Relaxed structures from a DFT study of Rh on Ti's site in Pb2ZrTiO6 (R3m)

They can include metastable forms and reference structures, such as a clean host or a free molecule. Learned potentials proposed many of the starting structures, and made any amorphous part.

A periodic cell (O36Pb12RhTi5Zr6, charge -1), relaxed in r2SCAN with forces of up to 0.38 eV/Å left:
60
Lattice="5.7339 -6.621 -4.7477 -2.867 8.2762 -4.7477 5.7339 6.621 4.7477" pbc="T T T"
O 4.254 2.452 -7.613
Pb 2.878 4.924 -7.139
Rh 2.869 1.656 -6.366
O 5.744 -1.668 -5.297
O 4.355 0.797 -5.255
O 2.871 3.373 -5.256
O 1.422 5.808 -5.289
O 4.307 5.821 -5.296
O 7.178 5.812 -5.316
Pb 2.873 -1.529 -4.801
Pb 0.098 3.279 -4.794
Pb 5.639 3.255 -4.803
Zr 5.728 -0.006 -3.872
Zr 8.602 4.932 -3.892
Zr 2.871 4.962 -3.865
O 7.269 -0.867 -2.861
O 5.737 1.752 -2.861
O 7.084 4.075 -2.863
O 2.87 6.732 -2.869
O 8.596 6.673 -2.866
O 1.517 9.051 -2.876
O 4.217 9.06 -2.876
O 7.217 9.077 -2.863
O 4.212 -0.873 -2.842
O 1.355 4.079 -2.844
O 4.384 4.079 -2.848
Pb 2.881 1.676 -2.463
Pb 8.611 1.664 -2.439
Pb -0.043 6.651 -2.404
Pb 5.789 6.655 -2.415
Ti 2.869 -1.658 -1.502
Ti 8.608 -1.653 -1.5
Ti -0.002 3.311 -1.501
Ti 5.747 3.316 -1.51
Ti 2.867 8.276 -1.51
O 2.849 0.009 -0.573
O 8.617 0.011 -0.57
O 1.421 2.462 -0.567
O 4.306 2.476 -0.567
O 7.163 2.473 -0.563
O 10.045 2.466 -0.561
O 5.726 4.955 -0.555
O 1.454 7.444 -0.552
O 4.279 7.444 -0.556
O 2.865 9.939 -0.582
O 4.294 12.424 -0.559
O 7.121 7.421 -0.506
Pb 5.746 -0.011 -0.026
Pb 2.871 4.998 -0.03
Zr 2.88 1.664 0.852
Zr 8.597 1.687 0.862
Zr 5.746 6.63 0.862
O 2.863 3.418 1.875
O 8.589 3.424 1.887
O 4.219 5.743 1.883
O 7.237 5.736 1.9
O 5.719 8.372 1.893
O 4.382 10.696 1.887
Pb 5.743 3.332 2.314
Pb 5.738 6.62 4.665

A periodic cell (O36Pb12RhTi5Zr6, charge +1, atomic moments summing to 1.9 μB), relaxed in r2SCAN with forces of up to 0.18 eV/Å left:
60
Lattice="5.7339 -6.621 -4.7477 -2.867 8.2762 -4.7477 5.7339 6.621 4.7477" pbc="T T T"
O 4.228 2.462 -7.581
Rh 2.863 1.658 -6.367
O 5.702 -1.625 -5.314
O 4.197 0.867 -5.333
O 2.819 3.312 -5.284
O 1.436 5.805 -5.312
O 4.325 5.795 -5.298
O 7.178 5.801 -5.298
Pb 0.061 3.282 -4.787
Pb 5.738 3.326 -4.782
Zr 5.771 -0.014 -3.859
Zr 2.876 4.949 -3.883
Zr 8.618 4.947 -3.869
O 4.209 -0.861 -2.878
O 5.698 1.758 -2.88
O 7.081 4.081 -2.857
O 2.832 6.709 -2.866
O 8.581 6.72 -2.863
O 4.221 9.048 -2.854
O 1.521 9.052 -2.869
O 7.236 -0.876 -2.84
O 1.323 4.141 -2.843
O 4.385 4.106 -2.846
O 7.269 9.058 -2.806
Pb 2.873 1.637 -2.459
Pb 0.12 6.566 -2.483
Pb 5.771 -3.278 -2.429
Pb 8.656 1.677 -2.435
Pb 5.712 6.575 -2.433
Ti 2.872 -1.658 -1.504
Ti 8.63 -1.651 -1.492
Ti 0 3.317 -1.486
Ti 5.738 3.295 -1.506
Ti 2.864 8.288 -1.501
O 2.837 0.007 -0.566
O 1.428 2.492 -0.551
O 4.301 2.474 -0.551
O 5.715 4.954 -0.56
O 4.275 7.44 -0.557
O 1.4 7.463 -0.571
O 2.85 9.939 -0.557
O 8.637 0.002 -0.545
O 7.168 2.465 -0.547
O 10.047 2.475 -0.531
O 7.147 7.463 -0.545
O 4.304 12.43 -0.549
Pb 5.745 -0.001 -0.038
Pb 2.907 4.958 -0.039
Pb 8.597 4.991 -0.029
Zr 2.883 1.664 0.87
Zr 8.59 1.66 0.867
Zr 5.741 6.636 0.864
O 2.883 3.423 1.881
O 8.591 3.411 1.877
O 7.237 5.741 1.894
O 4.231 5.763 1.898
O 5.727 8.38 1.908
O 4.369 10.689 1.901
Pb 5.75 3.328 2.299
Pb 5.78 6.605 4.612

A periodic cell (O36Pb12RhTi5Zr6, charge +3), relaxed in r2SCAN with forces of up to 0.45 eV/Å left:
60
Lattice="5.7339 -6.621 -4.7477 -2.867 8.2762 -4.7477 5.7339 6.621 4.7477" pbc="T T T"
O 3.182 0.132 -7.616
O 4.066 2.689 -7.531
Rh 2.857 1.641 -6.368
O 5.497 -1.66 -5.3
O 4.346 1.069 -5.308
O 2.525 3.237 -5.315
O 4.408 5.545 -5.306
O 1.523 5.941 -5.308
O 7.256 5.996 -5.273
Pb 0.016 3.315 -4.795
Pb 5.732 3.3 -4.805
Zr 5.733 -0.02 -3.857
Zr 8.604 4.943 -3.895
Zr 2.876 4.974 -3.864
O 3.042 -3.209 -2.889
O 4.089 -0.684 -2.851
O 5.948 1.749 -2.851
O 0.227 1.757 -2.89
O 4.264 3.877 -2.871
O 1.217 4.322 -2.86
O 6.955 4.305 -2.872
O 3.116 6.697 -2.857
O 1.401 8.844 -2.851
O 4.105 9.258 -2.851
O 7.075 -1.098 -2.842
O 7.142 8.806 -2.837
Pb 5.818 -3.272 -2.454
Pb 2.844 1.606 -2.506
Pb 8.574 1.669 -2.478
Pb 0.045 6.567 -2.454
Pb 5.681 6.6 -2.464
Ti 2.892 -1.67 -1.496
Ti 8.643 -1.675 -1.483
Ti -0.023 3.291 -1.485
Ti 5.704 3.307 -1.505
Ti 2.849 8.288 -1.486
O 10.145 2.273 -0.561
O 5.515 4.976 -0.578
O 7.323 7.184 -0.634
O 1.514 7.271 -0.561
O 4.394 7.652 -0.555
O 4.403 12.227 -0.568
O 2.623 -0.02 -0.536
O 8.366 -0.031 -0.539
O 4.396 2.328 -0.52
O 1.488 2.636 -0.539
O 7.254 2.671 -0.537
O 2.619 9.919 -0.528
Pb 5.759 0.009 -0.086
Pb 2.833 4.916 -0.081
Pb 8.56 4.98 -0.048
Zr 2.905 1.652 0.872
Zr 8.587 1.657 0.852
Zr 5.669 6.599 0.88
O 3.033 3.405 1.889
O 7.119 5.583 1.88
O 4.091 5.926 1.913
O 4.266 10.528 1.877
Pb 5.805 3.303 2.245
Pb 5.77 6.615 4.561

A periodic cell (O36Pb12RhTi5Zr6, charge +3, atomic moments summing to 1.9 μB), relaxed in r2SCAN with forces of up to 0.46 eV/Å left:
60
Lattice="5.7339 -6.621 -4.7477 -2.867 8.2762 -4.7477 5.7339 6.621 4.7477" pbc="T T T"
O 4.313 2.198 -7.57
O 1.649 2.662 -7.53
Rh 2.87 1.655 -6.345
O 4.126 0.615 -5.352
O 5.942 -1.626 -5.323
O 3.17 3.233 -5.304
O 1.341 5.591 -5.325
O 7.053 5.613 -5.284
O 4.212 5.929 -5.299
Pb 2.91 -1.651 -4.787
Pb 5.742 3.33 -4.794
Zr 2.851 4.989 -3.864
Zr 8.597 4.964 -3.879
Zr 5.817 -0.004 -3.848
O 4.362 -1.053 -2.88
O 1.643 -0.698 -2.856
O 5.496 1.77 -2.879
O 1.437 3.915 -2.887
O 7.182 3.909 -2.861
O -1.272 4.254 -2.859
O 2.623 6.709 -2.851
O 1.611 9.232 -2.856
O 7.366 -0.714 -2.83
O 4.492 4.315 -2.847
O 8.285 6.768 -2.848
O 4.308 8.877 -2.843
Pb 5.645 -3.226 -2.481
Pb 2.887 1.616 -2.494
Pb 8.669 1.72 -2.463
Pb 0.092 6.618 -2.446
Pb 5.674 6.577 -2.443
Ti 2.819 -1.664 -1.488
Ti 8.573 -1.663 -1.474
Ti 0.028 3.315 -1.494
Ti 5.753 3.303 -1.496
Ti 2.885 8.309 -1.485
O 3.065 -0.007 -0.555
O 5.929 4.98 -0.565
O 4.217 7.304 -0.552
O 1.322 7.652 -0.554
O 7.114 7.672 -0.557
O 8.837 -0.026 -0.503
O 1.344 2.342 -0.546
O 7.074 2.333 -0.526
O 4.242 2.634 -0.53
O 9.979 2.642 -0.523
O 3.06 9.933 -0.527
O 4.207 12.611 -0.519
Pb 5.685 0.021 -0.082
Pb 2.896 4.919 -0.075
Pb 5.717 9.951 -0.056
Zr 2.864 1.654 0.86
Zr 8.562 1.663 0.875
Zr 5.724 6.602 0.888
O 2.733 3.407 1.877
O 8.433 3.414 1.888
O 4.367 5.585 1.941
O 5.531 8.359 1.906
Pb 5.622 3.298 2.258
Pb 5.668 6.627 4.541

A periodic cell (O36Pb12RhTi5Zr6, charge -3), relaxed in r2SCAN with forces of up to 0.17 eV/Å left:
60
Lattice="5.7339 -6.621 -4.7477 -2.867 8.2762 -4.7477 5.7339 6.621 4.7477" pbc="T T T"
O 4.28 2.405 -7.854
Pb 2.854 4.242 -7.161
Rh 2.787 1.163 -5.583
O 4.801 1.065 -5.413
O 5.496 -1.701 -5.268
O 4.319 5.715 -5.268
O 1.442 5.805 -5.23
O 7.21 5.886 -5.224
O 2.774 3.191 -5.032
Pb 2.925 -1.602 -4.893
Pb 5.711 3.25 -4.839
Pb 0.014 3.377 -4.84
Zr 5.781 -0.08 -3.912
Zr 2.861 4.971 -3.83
Zr 8.595 5.011 -3.831
O 7.196 8.996 -3.16
O 7.317 -0.952 -2.915
O 4.172 -0.81 -2.86
O 5.606 1.674 -2.864
O 7.129 3.89 -2.919
O 2.934 6.72 -2.86
O 1.453 8.949 -2.852
O 4.382 4.077 -2.803
O 1.303 4.178 -2.762
O 4.278 8.982 -2.812
Pb 3.053 1.489 -2.689
Pb 5.807 6.93 -2.706
Pb -0.1 6.973 -2.612
Pb 8.65 1.815 -2.546
O 8.55 6.34 -2.349
Ti 2.921 -1.674 -1.489
Ti 8.502 -1.676 -1.504
Ti 0.051 3.365 -1.532
Ti 5.738 3.387 -1.542
Ti 2.87 8.286 -1.479
O 6.511 7.8 -0.78
O 8.463 -0.072 -0.561
O 2.993 -0.013 -0.572
O 7.164 2.434 -0.626
O 10.041 2.357 -0.623
O 5.865 4.978 -0.578
O 2.826 9.911 -0.555
O 1.368 2.54 -0.47
O 4.432 2.52 -0.482
O 1.533 7.301 -0.537
O 4.107 7.352 -0.402
O 4.308 12.475 -0.436
Pb -0.017 0.233 -0.229
Pb 5.691 -0.05 -0.059
Pb 2.979 5.206 -0.104
Zr 8.506 1.746 0.797
Zr 2.94 1.769 0.758
Zr 5.817 6.666 0.813
O 4.308 5.662 1.851
O 7.216 5.671 1.946
O 5.833 8.342 1.917
O 4.29 10.516 1.868
O 2.982 3.318 2.016
O 8.655 3.311 2.039
Pb 5.641 3.575 2.339

A periodic cell (O36Pb12RhTi5Zr6, atomic moments summing to 1 μB), relaxed in r2SCAN with forces of up to 0.48 eV/Å left:
60
Lattice="5.7339 -6.621 -4.7477 -2.867 8.2762 -4.7477 5.7339 6.621 4.7477" pbc="T T T"
O 4.224 2.458 -7.585
Rh 2.871 1.651 -6.358
O 5.735 -1.656 -5.303
O 4.304 0.816 -5.295
O 2.878 3.359 -5.277
O 1.422 5.804 -5.294
O 4.311 5.815 -5.293
O 7.18 5.813 -5.312
Pb 2.871 -1.584 -4.79
Pb 0.065 3.306 -4.789
Pb 5.677 3.288 -4.793
Zr 5.744 -0.005 -3.866
Zr 8.602 4.939 -3.883
Zr 2.871 4.961 -3.866
O 4.209 -0.866 -2.858
O 7.254 -0.867 -2.855
O 5.725 1.755 -2.864
O 7.078 4.081 -2.86
O 2.864 6.721 -2.864
O 8.591 6.693 -2.865
O 1.511 9.043 -2.871
O 4.223 9.052 -2.868
O 1.352 4.085 -2.844
O 4.38 4.082 -2.844
O 7.245 9.071 -2.823
Pb 2.888 1.678 -2.459
Pb 5.756 -3.307 -2.402
Pb 8.623 1.665 -2.436
Pb 0.007 6.611 -2.425
Pb 5.747 6.606 -2.43
Ti 2.868 -1.653 -1.501
Ti 8.615 -1.653 -1.497
Ti 0.002 3.309 -1.495
Ti 5.746 3.308 -1.504
Ti 2.866 8.282 -1.505
O 2.836 0.006 -0.565
O 8.627 0.008 -0.561
O 1.419 2.462 -0.555
O 4.303 2.475 -0.553
O 7.167 2.471 -0.552
O 5.722 4.958 -0.56
O 4.287 7.444 -0.56
O 1.436 7.451 -0.555
O 2.865 9.94 -0.571
O 4.293 12.427 -0.559
O 10.05 2.461 -0.549
O 7.155 7.427 -0.543
Pb 5.746 -0.005 -0.029
Pb 2.88 4.984 -0.036
Zr 2.884 1.665 0.86
Zr 8.597 1.676 0.867
Zr 5.739 6.631 0.862
O 2.864 3.419 1.878
O 8.586 3.42 1.878
O 7.235 5.74 1.891
O 4.224 5.752 1.884
O 5.719 8.372 1.891
O 4.381 10.701 1.889
Pb 5.75 3.335 2.306
Pb 5.745 6.613 4.617

A periodic cell (O36Pb12RhTi5Zr6, charge +2, atomic moments summing to 2.8 μB), relaxed in r2SCAN:
60
Lattice="5.7339 -6.621 -4.7477 -2.867 8.2762 -4.7477 5.7339 6.621 4.7477" pbc="T T T"
O 3.07 0.122 -7.59
O 4.098 2.605 -7.56
Rh 2.857 1.648 -6.36
O 5.553 -1.662 -5.301
O 4.325 1.01 -5.312
O 2.651 3.23 -5.305
O 4.377 5.611 -5.308
O 1.498 5.909 -5.311
O 7.234 5.951 -5.277
Pb 5.744 3.306 -4.814
Zr 5.739 -0.015 -3.866
Zr 8.598 4.939 -3.887
Zr 2.872 4.974 -3.868
O 4.109 -0.724 -2.866
O 0.187 1.742 -2.872
O 5.894 1.746 -2.856
O 4.284 3.936 -2.857
O 6.991 4.239 -2.862
O 1.248 4.268 -2.857
O 3.055 6.701 -2.859
O 4.122 9.214 -2.853
O 7.108 -1.05 -2.841
O 1.419 8.891 -2.85
O 7.15 8.872 -2.813
Pb 5.795 -3.242 -2.492
Pb 2.841 1.621 -2.494
Pb 8.576 1.671 -2.476
Pb 0.066 6.568 -2.479
Pb 5.668 6.58 -2.482
Ti 2.879 -1.672 -1.505
Ti 8.623 -1.675 -1.484
Ti -0.015 3.295 -1.495
Ti 5.716 3.299 -1.51
Ti 2.859 8.289 -1.495
O 2.659 -0.011 -0.552
O 10.121 2.309 -0.554
O 5.566 4.971 -0.573
O 1.497 7.309 -0.561
O 7.312 7.284 -0.579
O 4.371 7.599 -0.558
O 4.375 12.277 -0.552
O 8.413 -0.027 -0.536
O 4.372 2.352 -0.528
O 1.478 2.605 -0.538
O 7.224 2.611 -0.537
O 2.685 9.926 -0.532
Pb 5.763 0.014 -0.079
Pb 2.835 4.926 -0.078
Pb 8.571 4.966 -0.056
Pb 5.728 9.935 -0.059
Zr 2.901 1.649 0.863
Zr 8.59 1.654 0.858
Zr 5.675 6.602 0.876
O 2.999 3.402 1.884
O 8.726 3.408 1.87
O 7.124 5.605 1.889
O 4.114 5.896 1.912
O 4.281 10.553 1.89
Pb 5.796 3.306 2.252
Pb 5.768 6.618 4.558

A periodic cell (O36Pb12RhTi5Zr6, charge +4, atomic moments summing to 2.8 μB), relaxed in r2SCAN with forces of up to 0.10 eV/Å left:
60
Lattice="5.7339 -6.621 -4.7477 -2.867 8.2762 -4.7477 5.7339 6.621 4.7477" pbc="T T T"
O 4.544 1.886 -7.569
O 1.733 2.684 -7.588
Rh 2.889 1.621 -6.384
O 6.012 -1.591 -5.353
O 4.161 0.526 -5.373
O 3.208 3.212 -5.353
O 1.299 5.531 -5.346
O 7.072 5.663 -5.236
O 4.202 5.968 -5.225
Pb 0.056 3.355 -4.866
Pb 5.737 3.34 -4.82
Zr 2.822 4.944 -3.88
Zr 8.591 4.983 -3.905
Zr 5.77 0.005 -3.791
O 4.322 -1.064 -2.858
O 5.516 1.787 -2.856
O 1.509 3.768 -2.899
O -1.037 4.725 -2.895
O 2.179 6.631 -2.861
O 4.31 8.771 -2.866
O 1.565 -0.671 -2.849
O 7.327 -0.731 -2.806
O 7.235 3.959 -2.789
O 4.459 4.359 -2.817
O 8.271 6.759 -2.83
O 1.677 9.295 -2.82
Pb 5.697 -3.223 -2.515
Pb 2.924 1.621 -2.506
Pb 8.61 1.617 -2.468
Pb 5.697 6.557 -2.491
Pb 0.036 6.595 -2.251
Ti 2.847 -1.652 -1.493
Ti 8.575 -1.679 -1.456
Ti 0.063 3.256 -1.493
Ti 5.768 3.321 -1.478
Ti 2.88 8.373 -1.481
O 9.948 2.71 -0.567
O 4.148 7.245 -0.606
O 1.247 7.662 -0.586
O 4.161 12.632 -0.591
O 3.061 -0.029 -0.542
O 8.807 -0.002 -0.537
O 1.291 2.32 -0.477
O 7.047 2.324 -0.494
O 4.217 2.624 -0.526
O 5.907 4.969 -0.508
O 7.122 7.754 -0.55
O 3.119 9.893 -0.427
Pb 5.712 0.03 -0.103
Pb 2.894 4.946 -0.096
Pb 8.587 4.924 -0.071
Zr 8.592 1.633 0.87
Zr 2.954 1.662 0.878
Zr 5.687 6.639 0.872
O 8.377 3.381 1.872
O 4.335 5.621 1.94
O 5.417 8.459 1.865
O 2.675 3.362 1.953
Pb 5.748 3.424 2.186
Pb 5.765 6.568 4.513

A periodic cell (O36Pb12RhTi5Zr6, charge +1, atomic moments summing to 1.9 μB), relaxed in r2SCAN with forces of up to 0.11 eV/Å left:
60
Lattice="5.7339 -6.621 -4.7477 -2.867 8.2762 -4.7477 5.7339 6.621 4.7477" pbc="T T T"
O 3.033 0.12 -7.612
O 4.144 2.552 -7.601
Rh 2.897 1.686 -6.363
O 5.7 -1.627 -5.318
O 1.683 0.826 -5.257
O 4.45 0.994 -5.33
O 2.902 3.345 -5.269
O 4.312 5.791 -5.311
O 1.424 5.903 -5.26
O 7.157 5.91 -5.251
Pb 5.659 3.307 -4.835
Zr 5.682 0.03 -3.876
Zr 2.844 4.959 -3.902
Zr 8.592 4.973 -3.906
O 7.14 -0.952 -2.88
O 0.162 1.766 -2.9
O 4.431 4.152 -2.853
O 3.066 6.742 -2.879
O 4.143 9.229 -2.912
O 4.141 -0.771 -2.848
O 5.844 1.783 -2.837
O 7.131 4.134 -2.839
O 1.348 4.196 -2.822
O 1.44 8.962 -2.815
O 7.177 9.023 -2.771
Pb 2.658 1.563 -2.553
Pb 5.585 6.539 -2.556
Pb 5.947 -3.26 -2.506
Pb 8.477 1.765 -2.477
Pb 0.009 6.617 -2.468
Ti 2.92 -1.653 -1.522
Ti 8.642 -1.636 -1.498
Ti -0.021 3.336 -1.516
Ti 5.708 3.326 -1.518
Ti 2.853 8.301 -1.521
O 2.688 0.048 -0.569
O 8.44 0.029 -0.55
O 10.067 2.456 -0.566
O 7.216 2.601 -0.554
O 5.768 5.036 -0.586
O 4.432 7.597 -0.612
O 2.867 9.961 -0.574
O 4.29 12.45 -0.581
O 4.377 2.497 -0.476
O 1.449 2.577 -0.545
O 1.557 7.375 -0.526
Pb 0.149 -0.073 -0.183
Pb 5.868 -0.002 -0.091
Pb 2.693 4.954 -0.093
Pb 8.471 4.968 -0.088
Pb 5.696 9.917 -0.082
Zr 2.952 1.681 0.825
Zr 8.675 1.662 0.853
Zr 5.613 6.604 0.853
O 4.378 10.652 1.846
O 2.805 3.405 1.906
O 8.534 3.45 1.884
O 4.134 5.83 1.903
O 7.184 5.792 1.857
Pb 5.942 3.255 2.22

A periodic cell (O36Pb12RhTi5Zr6, charge -1), relaxed in r2SCAN with forces of up to 0.47 eV/Å left:
60
Lattice="5.7339 -6.621 -4.7477 -2.867 8.2762 -4.7477 5.7339 6.621 4.7477" pbc="T T T"
O 4.305 2.356 -7.611
Rh 2.858 1.656 -6.366
O 5.849 -1.662 -5.3
O 4.268 0.672 -5.251
O 2.999 3.38 -5.26
O 1.342 5.717 -5.273
O 7.092 5.706 -5.305
O 4.237 5.938 -5.285
Pb 2.88 -1.503 -4.83
Pb 0.05 3.289 -4.813
Pb 5.598 3.258 -4.82
Zr 5.729 -0.01 -3.872
Zr 8.571 4.938 -3.893
Zr 2.849 4.967 -3.867
O 4.268 -1.002 -2.853
O 7.328 -0.736 -2.859
O 5.543 1.747 -2.861
O 4.433 4.208 -2.856
O 2.71 6.731 -2.858
O 8.477 6.673 -2.863
O 4.3 8.907 -2.886
O 1.594 9.195 -2.87
O 7.267 9.185 -2.869
O 7.14 3.945 -2.848
O 1.41 3.955 -2.84
Pb 8.61 1.645 -2.459
Pb 2.919 1.691 -2.485
Pb 5.769 -3.357 -2.411
Pb -0.102 6.595 -2.437
Pb 5.732 6.718 -2.437
Ti 2.865 -1.656 -1.501
Ti 8.6 -1.65 -1.499
Ti -0.011 3.305 -1.498
Ti 5.747 3.336 -1.513
Ti 2.834 8.28 -1.504
O 2.963 0.017 -0.57
O 8.732 0.019 -0.58
O 4.205 2.607 -0.571
O 9.956 2.603 -0.556
O 4.202 7.345 -0.554
O 3.011 9.943 -0.576
O 4.214 12.555 -0.553
O 1.322 2.363 -0.547
O 7.058 2.363 -0.543
O 5.809 4.948 -0.542
O 7.039 7.537 -0.51
O 1.381 7.575 -0.532
Pb 2.893 4.982 -0.055
Pb 5.745 -0.003 -0.046
Zr 2.881 1.663 0.85
Zr 8.591 1.702 0.856
Zr 5.746 6.638 0.856
O 2.692 3.421 1.879
O 8.42 3.41 1.916
O 4.282 5.619 1.879
O 7.292 5.854 1.896
O 5.526 8.375 1.896
O 4.444 10.845 1.878
Pb 5.76 3.352 2.289
Pb 5.75 6.626 4.651

A periodic cell (O36Pb12RhTi5Zr6, charge -3), relaxed in r2SCAN with forces of up to 0.15 eV/Å left:
60
Lattice="5.7339 -6.621 -4.7477 -2.867 8.2762 -4.7477 5.7339 6.621 4.7477" pbc="T T T"
O 4.183 2.534 -7.846
Rh 2.442 1.89 -5.607
O 3.389 3.68 -5.421
O 7.04 5.727 -5.275
O 4.246 6.071 -5.27
O 5.769 -1.643 -5.216
O 1.303 5.655 -5.244
O 4.217 0.937 -5.009
Pb 0.102 3.34 -4.848
Pb 5.693 3.263 -4.817
Zr 8.648 4.85 -3.944
Zr 2.879 5.044 -3.884
Zr 5.682 -0.018 -3.843
O 8.54 6.718 -3.154
O 5.945 1.781 -2.865
O 1.417 4.047 -2.871
O 2.887 6.786 -2.88
O 4.072 9.221 -2.928
O 7.324 -0.711 -2.844
O 4.366 4.052 -2.839
O 1.378 9.03 -2.798
O 4.26 -0.894 -2.711
Pb 2.621 1.772 -2.717
O 7.071 4.294 -2.733
Pb 6.1 6.581 -2.714
Pb 5.962 -3.531 -2.605
Pb 8.471 1.537 -2.45
Pb -0.553 7.049 -2.437
O 6.922 9.241 -2.354
Ti 2.927 -1.661 -1.516
Ti 8.624 -1.663 -1.496
Ti 5.717 3.323 -1.492
Ti -0.022 3.377 -1.464
Ti 2.805 8.217 -1.516
O 7.077 6.791 -0.735
O 4.42 2.319 -0.571
O 7.244 2.53 -0.575
O 1.483 2.593 -0.584
O 2.808 9.91 -0.574
O 4.198 12.421 -0.627
O 2.744 -0.115 -0.451
O 8.639 0.061 -0.493
O 1.419 7.442 -0.53
O 4.226 7.46 -0.513
O 10.162 2.473 -0.393
O 5.544 4.765 -0.343
Pb 0.195 -0.076 -0.224
Pb 5.852 0.021 -0.064
Pb 8.505 4.962 -0.102
Pb 2.806 5.073 -0.067
Zr 2.951 1.7 0.748
Zr 5.677 6.621 0.829
Zr 8.667 1.67 0.918
O 2.726 3.434 1.878
O 8.396 3.462 1.867
O 4.205 5.759 1.936
O 7.255 5.851 1.884
O 5.778 8.37 1.907
O 4.341 10.77 2.04
Pb 5.893 3.243 2.2

A periodic cell (O36Pb12RhTi5Zr6, charge -3), relaxed in r2SCAN with forces of up to 0.12 eV/Å left:
60
Lattice="5.7339 -6.621 -4.7477 -2.867 8.2762 -4.7477 5.7339 6.621 4.7477" pbc="T T T"
O 3.229 0.159 -7.979
O 4.185 2.668 -7.862
Pb 3.076 4.593 -7.258
Rh 2.427 0.964 -6.278
O 5.988 -1.693 -5.281
O 4.196 0.43 -5.306
O 3.22 3.529 -5.251
O 7.082 5.763 -5.28
O 4.281 6.019 -5.27
O 1.338 5.766 -5.212
O 4.428 -4.086 -5.09
Pb 5.594 3.276 -4.858
O 1.412 1.431 -4.57
Zr 8.62 4.89 -3.987
Zr 5.669 -0.067 -3.907
Zr 2.846 5.006 -3.903
O 4.093 9.181 -2.994
O 7.276 -0.756 -2.872
O 5.677 1.776 -2.948
O 1.405 3.953 -2.936
O 7.111 4.166 -2.857
O 2.864 6.796 -2.881
O 4.256 -0.939 -2.781
O 4.391 4.149 -2.82
Pb 2.838 1.793 -2.705
O -1.327 4.299 -2.725
O 6.932 8.805 -2.66
O 1.442 9.099 -2.729
Pb 8.588 1.446 -2.579
Pb 5.755 6.507 -2.557
Pb -0.216 6.539 -2.535
Ti 2.949 -1.686 -1.56
Ti 2.82 8.241 -1.556
Ti 8.647 -1.688 -1.547
Ti -0.012 3.252 -1.51
Ti 5.777 3.31 -1.532
O 1.52 2.485 -0.711
O 4.397 7.474 -0.664
O 4.241 12.435 -0.68
O 8.561 0.06 -0.61
O 7.194 2.487 -0.611
O 2.983 9.925 -0.575
O 2.803 -0.064 -0.505
O 4.407 2.54 -0.519
O 5.834 4.984 -0.543
O 1.513 7.471 -0.473
Pb 5.944 -0.063 -0.165
Pb 0.303 -0.031 -0.223
Pb 8.495 4.972 -0.226
Pb 5.817 9.869 -0.167
Pb 2.705 4.953 -0.103
Zr 3.005 1.641 0.773
Zr 5.726 6.649 0.835
Zr 8.694 1.605 0.851
O 7.259 5.78 1.834
O 8.482 3.329 1.943
O 2.72 3.446 1.854
O 4.175 5.821 1.89
O 5.375 8.388 1.992
Pb 6.014 3.206 2.16
